Crystal, Space group, System, Method, Remark, Result, expt.
MgZnCd2O4, Amm2, -, PBEsol, -, formation energy -1.53 eV per atom, -
Ti3Nb3Al2C4, P3m1, -, rSCAN, -, DOS within ~0.4 eV of E_F 0.311 states/eV per atom, -
InGaAlN3, P21, -, PBEsol, -, hole eff. mass (directional harmonic avg.) 0.457 m_0; arithmetic mean of the Voigt and Reuss shear moduli 90.28 GPa; Young's modulus E in the Hill approximation 230.9 GPa; ω_max(Γ) of the simulation cell 691.8 1/cm; ν_VRH 0.279; Vickers hardness H_V from an empirical formula 13.63 GPa, -
(11-20)-oriented NbP surface, P-6m2, slab thickness = 6.6 Å, PBEsol, -, DOS within ~0.2 eV of E_F 0.650 states/eV per atom, -
1T-TiSe2, P-3m1, "sheet, 1 layer", LDA, -, electron work function 5.48 eV, -
NbAsP, C2/m, "W on the Nb site, 25% W substitution", PBE, -, a 9.062 angstrom; b lattice parameter 3.324 angstrom; c 7.698 angstrom; average nearest-neighbor distance at the 9-coordinate dopant site 2.652 angstrom; volume change per atom -1.648 %, -
rhombohedral Al4C3, -, "neutral C self-interstitial, carbon-rich, 28 atoms/cell", PET-OMat-S (machine-learned potential), -, E_form 3.28 eV, -
TaMo, Cmmm, "(100) surface, 9.6 Å film", PBEsol, -, average nearest-neighbor distance 2.672 angstrom; height difference between the highest and lowest nuclei in the film 7.870 angstrom; smallest interatomic separation 2.616 angstrom, -
Mn3Co3AsSbP, P-6, -, MACE-MPA-0 (machine-learned potential), -, formation energy -0.29 eV per atom, -
HfTa2C3, Immm, -, PET-OMat-S (machine-learned potential), -, aggregate shear-wave velocity V_S 3.716 km/s; Debye characteristic temperature from elastic data 541.3 K, -
Ge2Si, I4/mmm, "isolated sheet, 4 layers thick", r2SCAN, -, computed energy band gap 0.00 eV, -
GaAl4P3As2, Cm, "neutral As vacancy (next to 1 Al and 3 Ga), 30-site supercell", PBE+D3, "doubtful: the moment doesn't fit the electron count, so bands are partly filled on this k-mesh", total spin magnetic moment of the cell 0.501 μ_B; largest local spin magnetic moment μ_spin 0.046 μ_B, -
(010)-oriented Ga2AlAs3 surface, Imm2, slab thickness = 6.0 Å, PBE+D3, -, electron affinity 4.91 eV, -
Pb2HfZrO6, R3m, -, PBE, -, cell volume per atom 14.8 Å³ per atom, -
SrMg2FeH8, P-3m1, "(10-10) surface, 3.9 Å film", PBEsol, doubtful, electron affinity 2.00 eV, -
(110)-oriented Ta2CuAl surface, Pmmm, slab thickness = 7.0 Å, PBE, -, DOS within ~0.2 eV of E_F 0.944 states/eV per atom, -
Ni, Fm-3m, "(110) surface, 14.7 Å film", PBEsol, -, average nearest-neighbor distance 2.410 angstrom; height difference between the highest and lowest nuclei in the film 13.30 angstrom; smallest interatomic separation 2.364 angstrom, -
4H-GaSe, -, "isolated sheet, 3 layers thick", r²SCAN+rVV10, -, electron affinity 3.74 eV, GaSe (phase not stated): electron affinity 3.35 eV
(110)-oriented RuCuAl2 surface, Cmme, slab thickness = 6.5 Å, PET-OMAD-S (machine-learned potential), -, surface energy per unit area 1.80 J/m², -
(11-20)-oriented InAlNSb surface, P3m1, slab thickness = 5.8 Å, PBEsol, -, average nearest-neighbor distance 2.099 angstrom; height difference between the highest and lowest nuclei in the film 4.958 angstrom; smallest interatomic separation 1.799 angstrom, -
BaTiTe3, P63/mmc, -, MACE-MPA-0 (machine-learned potential), -, cell volume per atom 31.8 Å³ per atom, -
NbMoN2, P63/mmc, -, MACE-MPA-0 (machine-learned potential), -, cell volume per atom 10.5 Å³ per atom, -
rhombohedral WS2, -, "isolated sheet, 3 layers thick", revTPSS, doubtful, VBM depth below vacuum 5.25 eV, "WS2 (R3m): ionisation energy 5.74 eV (film, 1 layer)"
Bi3Se4, R-3m, "neutral N in an interstitial position, bismuth-rich, 28 atoms/cell", PET-OMAD-S (machine-learned potential), doubtful: it includes the strain energy of another functional's geometry, E_form 1.90 eV, -